DFT results

formula	symmetry	case	measured	theory	remark	result
NbMo<sub>3</sub>	P4/mmm, no. 123	-	-	rSCAN	-	D(E) averaged from about 0.4 eV below to about 0.4 eV above E<sub>F</sub> 0.505 states/eV per atom
Po<sub>2</sub>Bi<sub>2</sub>S	-	sheet, two monolayers in the same orientation, polonium above bismuth	-	r2SCAN+D4	-	calculated VBM–CBM gap 0.66 eV
HfCo<sub>4</sub>Zn	F-43m, no. 216	-	-	DFT (r2SCAN)	-	calculated VBM–CBM gap 0.00 eV
MgCdAt<sub>4</sub>	P222<sub>1</sub>, no. 17	(4+4) SL	-	DFT (PBEsol)	-	average volume per atom 43.0 A^3/atom
Ti<sub>2</sub>Ru<sub>3</sub>BiSb	R3m, no. 160	(1+1) SL	-	MACE-MPA-0 (machine-learned potential)	-	average volume per atom 17.3 A^3/atom
LaYAu<sub>2</sub>O<sub>4</sub>	P-6m2, no. 187	(2+2) SL	-	MACE-MPA-0 (machine-learned potential)	-	average volume per atom 18.3 A^3/atom
zincblende HgSe	-	-	shear modulus 14.8 GPa (isotropic average of measured elastic constants), C11 62.2 GPa (zinc blende, 292 K, ultrasound), C12 46.4 GPa (ultrasonic), C44 22 GPa (cubic), Poisson's ratio 0.361 (isotropic average of measured elastic constants)	DFT (r2SCAN)	-	Voigt–Reuss–Hill shear modulus 13.71 GPa; polycrystalline Young's modulus (Hill) 37.68 GPa; stiffness matrix element C11 59.39 GPa; stiffness matrix element C12 45.17 GPa; stiffness matrix element C44 21.24 GPa; ν<sub>VRH</sub> 0.374
Ta<sub>2</sub>Mo<sub>3</sub>W<sub>3</sub>	Pmmm, no. 47	(1+1) SL	-	EAM (force field)	-	Voigt–Reuss–Hill shear modulus 119.1 GPa; polycrystalline Young's modulus (Hill) 310.3 GPa; ν<sub>VRH</sub> 0.302; speed of sound (longitudinal, polycrystalline) 5.234 km/s; transverse sound velocity v<sub>t</sub> of the polycrystalline aggregate 2.785 km/s; θ<sub>D</sub> from the mean sound velocity 365.9 K
W2CoIr	Pmma	2 + 2 superlattice	-	DFT (r2SCAN)	-	ΔH<sub>f</sub> -0.01 eV/atom
NiPtAu2Ag4	Pc	2 + 2 superlattice	-	MACE-MPA-0 (machine-learned potential)	-	ΔH<sub>f</sub> 0.06 eV/atom
TaSeS	R3m	1 + 1 superlattice	-	HSE06+D3(BJ)	-	D(E) averaged from about 0.4 eV below to about 0.4 eV above E<sub>F</sub> 0.398 states/eV per atom
FeCo2Ni2Pt	Amm2	1 + 1 superlattice	-	DFT (PBEsol)	-	total magnetic moment per atom 1.24 μB/atom
InBi	P4/nmm, no. 129	-	-	DFT (PBEsol)	-	D(E) averaged from about 0.4 eV below to about 0.4 eV above E<sub>F</sub> 0.353 states/eV per atom
TiHfCN	C2/m, no. 12	-	-	DFT (PBEsol)	-	D(E) averaged from about 0.4 eV below to about 0.4 eV above E<sub>F</sub> 0.296 states/eV per atom
WPd2Cd	R-3m	-	-	DFT (r2SCAN)	-	average volume per atom 16.1 A^3/atom
Ta<sub>4</sub>WRu<sub>3</sub>	P4/mmm, no. 123	-	-	r2SCAN+SOC	-	ΔH<sub>f</sub> -0.34 eV/atom
Co<sub>2</sub>CuPtNi<sub>2</sub>Si<sub>6</sub>	Pm, no. 6	(1+1) SL	-	DFT (PBEsol)	-	ΔH<sub>f</sub> -0.38 eV/atom
PdPtIn<sub>3</sub>Ga	Pma2, no. 28	(2+2) SL	-	DFT (PBEsol)	doubtful: differences from other cells or methods may come from unequal k-meshes, smearings or other settings	average volume per atom 20.6 A^3/atom
Zr<sub>2</sub>Si	P4/nmm, no. 129	-	-	DFT (PBEsol)	-	incompressibility 129 GPa
bcc Au	-	-	Au (Fm-3m): volume 16.96 Å³/atom (diffraction)	DFT (PBEsol)	-	average volume per atom 17.3 A^3/atom
TaCuNiPd	P21/m	1 + 1 superlattice	-	DFT (r2SCAN)	-	D(E) averaged from about 0.4 eV below to about 0.4 eV above E<sub>F</sub> 0.543 states/eV per atom
VIrNiSi<sub>3</sub>	R3m, no. 160	-	-	r2SCAN+rVV10	doubtful: the gap is so narrow that the bands may be inverted	hole effective mass (harmonic mean over directions) 2.631 m_e
Pt10CdIn	Cmmm	2 + 2 superlattice	-	DFT (PBEsol)	-	average volume per atom 15.6 A^3/atom
L12 FePt<sub>3</sub>	-	-	ordered moment 3.3 μB (for Fe, neutron diffraction)	hybrid DFT (HSE06)	not the ground state	D(E) averaged from about 0.4 eV below to about 0.4 eV above E<sub>F</sub> 0.363 states/eV per atom; spin polarization near E<sub>F</sub> -16.61 %; maximum local spin moment 3.830 μ_B
CsAg<sub>2</sub>BrCl<sub>2</sub>	Cmcm, no. 63	-	-	DFT (r2SCAN)	-	electron effective mass m* 0.43 m_e
KFeO<sub>3</sub>	Pm-3m, no. 221	-	-	DFT (PBEsol)	-	ΔH<sub>f</sub> -1.19 eV/atom
Hf<sub>3</sub>Zr<sub>3</sub>CN	P312, no. 149	(2+2) SL	-	PET-OMAD-S (machine-learned potential)	-	incompressibility 127 GPa
Ba2Au3Al4As	P-4m2	-	-	optB88-vdW	doubtful: it includes the strain energy of another functional's geometry	ΔH<sub>f</sub> -0.69 eV/atom
VFe<sub>2</sub>Ni<sub>2</sub>	C2/m, no. 12	-	-	DFT (r2SCAN)	not the ground state; doubtful	total magnetic moment per atom 0.93 μB/atom
NdCo₂In	Pmma	-	-	DFT (PBEsol)	-	a-axis length 5.019 Å; b 4.007 Å; unit-cell parameter c 7.055 Å; mass density 8.822 g/cm3; mean nearest-neighbor separation 2.521 Å; average distance d<sub>avg</sub> from In to the 4 nearest atoms 2.704 Å
Ir<sub>2</sub>SnGe	P-6m2, no. 187	(1+1) SL	-	DFT (PBEsol)	-	calculated VBM–CBM gap 0.00 eV
D022 NbAl<sub>3</sub>	I4/mmm, no. 139	-	-	DFT (PBEsol)	-	average volume per atom 15.7 A^3/atom